Computed values

crystal  symmetry  system  functional  result  observed
Heusler FeCo2Ge  Fm-3m  -3% biaxial strain in the (110) plane  r2SCAN  total magnetic moment per atom 1.50 Bohr magnetons per atom  unstrained FeCo2Ge (full-Heusler, Fm-3m): saturation moment per atom 1.435 μB
CdHfF6  Fm-3m  -  r2SCAN  atomic volume 18.7 Å³ per atom  -
monoclinic La8Sc2Sb2SeS3  C2/m  constrained to the La8Al2Sb2SeS3 lattice  HSE06  DOS near EF (about ±0.4 eV) 0.663 states/eV per atom  -
hexagonal YIr2In  P63/mmc  +3% strain applied along the [1-100] axis  PET-MAD-S 1.6 (machine-learned potential)  atomic volume 19.8 Å³ per atom  -
Mo5Ru3Ni2  Cm  -  PET-OMat-S (machine-learned potential)  atomic volume 14.2 Å³ per atom  -
tetragonal K2BaTa2O7  I4/mmm  -  HSE06  formation energy per atom -2.81 eV atom⁻¹  -
triclinic MgLiCuSiSTe3  P1  -  LDA  atomic volume 25.0 Å³ per atom  -
rhombohedral CoAl6  R-3m  AFM stacking of FM (0001) layers  PBEsol  DOS near EF (about ±0.4 eV) 0.488 states/eV per atom; largest atomic spin magnetic moment 0.528 μ_B  -